| compound | space group | system | method | remark | result | measured |
|---|---|---|---|---|---|---|
| tetragonal TaPt4 | I4/m, no. 87 | - | SevenNet-l3i5 (machine-learned potential) | without LO-TO splitting | maximum zone-center phonon frequency (no LO-TO splitting) 152 cm^-1 | - |
| rhombohedral MgScCoNi3 | R3m, no. 160 | - | r2SCAN | - | net magnetization 0.38 μB/atom | - |
| Mg4ScAg3 | Im-3m | - | PBEsol | - | theoretical bandgap energy 0.00 eV | - |
| monoclinic ScClIBr | C2, no. 5 | - | rev-vdW-DF2 | doubtful | me* 1.62 m_e | - |
| tetragonal CsLiMnTe2 | I-4m2, no. 119 | +0.8% biaxial strain in the (001) plane | SevenNet-0 (machine-learned potential) | not the ground state | E(ε) − E(0) 0.396 meV/atom; mean in-plane stress σ∥ (positive = tensile) 0.229 GPa | - |
| tetragonal LaFeGe3 | I4mm, no. 107 | -1.5% biaxial strain in the (001) plane | HSE06 | - | mean atomic volume 18.2 Å3/atom | unstrained LaFeGe3 (I4mm): volume 19.01 Å³/atom (295 K, diffraction) |
| orthorhombic LuCN2F | Cmcm, no. 63 | - | PBEsol | - | direction-averaged hole mass mh (harmonic mean) 0.893 m_e; Hill-averaged shear modulus GH 57.50 GPa; aggregate Young's modulus Y (VRH) 144.1 GPa; Poisson's ratio (Hill) 0.253; longitudinal wave speed cL in a polycrystal 4.980 km/s | - |
| VTi3 | Fm-3m | - | r2SCAN | - | electronic density of states near the Fermi level (within about 0.2 eV) 1.291 states/eV per atom; average vF 2.962 10⁵ m/s; spin polarization near EF -15.79 %; maximum site-projected spin moment 1.915 μ_B | - |
| CaCu2Zn2 | I4/mmm | - | HSE12 | - | theoretical bandgap energy 0.00 eV | - |
| trigonal HfW2O8 | P-3m1, no. 164 | +0.8% biaxial strain in the (0001) plane | HSE06+D3 | - | lattice strain perpendicular to the (0001) planes -1.531 % | - |
| cubic MgTiNi4 | F-43m, no. 216 | on the lattice of MgHfNi4 | LAK | - | electronic density of states near the Fermi level (within about 0.2 eV) 0.792 states/eV per atom | - |
| trigonal In3Al3P5Sb | P3m1, no. 156 | - | PBEsol | - | mean atomic volume 24.1 Å3/atom | - |